Computed values

1. trigonal Al$_{4}$O$_{5}$ in P$\bar{3}$, #147: DFT-r2SCAN volume 9.3 Å³/atom
2. Rb2NiSe3 in Pnma: DFT-r2SCAN volume 29.9 Å³/atom
3. rhombohedral Cu$_{2}$Ge$_{2}$Te$_{3}$ in R3, #146: r2SCAN+rVV10 volume 26.0 Å³/atom
4. cubic FeNbTe in F$\bar{4}$3m, #216: r2SCAN+rVV10 volume 17.4 Å³/atom
5. hexagonal barium titanium sulfide in P6$_{3}$cm, #185: r2SCANh volume 23.6 Å³/atom [experimental value: BaTiS3 (P63/mmc): volume = 22.92 Å³/atom (diffraction)]
6. tetragonal AuGeV$_{2}$ in P4, #75: DFT-r2SCAN volume 15.2 Å³/atom
7. RuNbO5 in P2/c: r2SCAN+rVV10 volume 11.2 Å³/atom
8. trigonal Ag$_{3}$BaP in P3m1, #156: DFT-r2SCAN volume 22.8 Å³/atom